DFT results

formula & space group & system & theory & remark & result & experimental value \\
\hline
Pt₂HgTe₃ & P3̄m1 & - & DFT-PBEsol & - & density of states within about 0.4 eV of the Fermi level 0.254 states/eV per atom & - \\
ScGaSi2O7 & C2 & at 10 GPa & DFT-PBEsol & - & theoretical band gap 4.49 eV & - \\
Pt2PdNiSi4 & Pm & +1.2% biaxial strain in the (100) plane & MACE-MPA-0 (machine-learned potential) & - & energy relative to the unstrained cell 3.355 meV/atom; mean in-plane stress, positive in tension 3.058 GPa & - \\
GeSc₂Se₂Te₂ & R3̄m & - & DFT (LDA) & - & density of states within about 0.2 eV of the Fermi level 0.878 states/eV per atom & - \\
CaF2 & Fm-3m & - & DFT-PBE & - & volume 14.0 Å³/atom & volume = 13.59 Å³/atom (diffraction) \\
ZrN & P6₃/mmc & -0.5% biaxial strain in the (11-20) plane & DFT-r2SCAN & - & theoretical band gap 0.00 eV & unstrained ZrN (phase not stated): band gap = 0 eV (metallic, no gap) \\
Sc3InN4 & P-43m & -0.5% biaxial strain in the (111) plane & mBJ & - & electron effective mass 0.38 m_e & - \\
Ni₂PO₅ & I4₁/amd & - & PBE+U & - & magnetic moment 0.38 μB/atom & - \\
6H-ZnS & P6₃mc & -1.5% biaxial strain in the (0001) plane & DFT-PBE & - & theoretical band gap 2.07 eV & unstrained ZnS (6H, P63mc): band gap = 3.84 eV \\
chalcopyrite ZnSnAs₂ & - & at 3 GPa & r2SCANh & - & theoretical smallest direct gap 0.839 eV & ZnSnAs2 (I-42d) at ambient pressure: band gap = 0.7 eV \\
ordered Sc₀.₈In₀.₂N & R3̄m & - & MACE-MPA-0 (machine-learned potential) & - & elastic constant C44 110.0 GPa & - \\
WIrO₆ & P4/mmm & -2.4% uniaxial strain along [001] & DFT-PBEsol & - & density of states within about 0.2 eV of the Fermi level 0.372 states/eV per atom; energy relative to the unstrained cell 16.05 meV/atom; uniaxial stress, positive in tension -16.28 GPa & - \\
NaLiVNbS₆ & R3 & - & MACE-MPA-0 (machine-learned potential) & - & volume 21.7 Å³/atom & - \\
CeFeCoGe2 & I-4m2 & -1% biaxial strain in the (001) plane & DFT-PBEsol & doubtful & density of states within about 0.2 eV of the Fermi level 1.137 states/eV per atom & - \\
BaCl2 & Pnma & - & DFT-PBEsol & - & static dielectric constant 10.4 & static permittivity = 9.81 (298 K) \\
calcite-type GaBO₃ & R3̄c & -1.5% uniaxial strain along [1-100], other dimensions held & HSE06@PBE & - & theoretical smallest direct gap 6.237 eV & - \\
ZrWAl₆ & C2/m & - & DFT-PBEsol & - & shortest distance from W to its first shell of neighbours 2.677 Å; longest distance from W to its first shell of neighbours 2.886 Å & - \\
B2 TiRu & Pm3̄m & - & DFT (LDA) & - & volume 13.9 Å³/atom & volume = 14.42 Å³/atom (diffraction) \\
wurtzite AlAs & - & - & DFT-HSE06 & - & theoretical band gap 2.40 eV & AlAs (F-43m): band gap = 2.16 eV \\
L10 AuCu & P4/mmm & -0.5% biaxial strain in the (001) plane & DFT-PBEsol & - & lattice constant a 2.786 Å; lattice constant c 3.708 Å; density 15.03 g/cm³; mean distance to the nearest neighbour 2.706 Å; shortest distance from Au to its first shell of neighbours 2.706 Å; longest distance from Au to its first shell of neighbours 2.786 Å & unstrained AuCu (tetra-auricupride, P4/mmm): density = 15.03 g/cm³; unstrained AuCu (P4/mmm): a = 2.8, c = 3.67 Å (X-ray diffraction) \\
Mn3CuF8 & P-42m & - & DFT-PBEsol & - & magnetic moment 0.35 μB/atom & - \\
Ti₃Ru₅ & Im3̄m & on the lattice of Ti3Fe5 & DFT-PBEsol & - & density of states within about 0.2 eV of the Fermi level 0.949 states/eV per atom; spin polarisation near the Fermi level -4.83 %; largest spin moment on one atom 0.436 μB & - \\
La₂Ag₄MgIn & P4/mmm & - & DFT-r2SCAN & - & volume 23.5 Å³/atom & - \\
HfSnO₄ & Cmmm & - & vdW-DF & - & volume 13.2 Å³/atom & - \\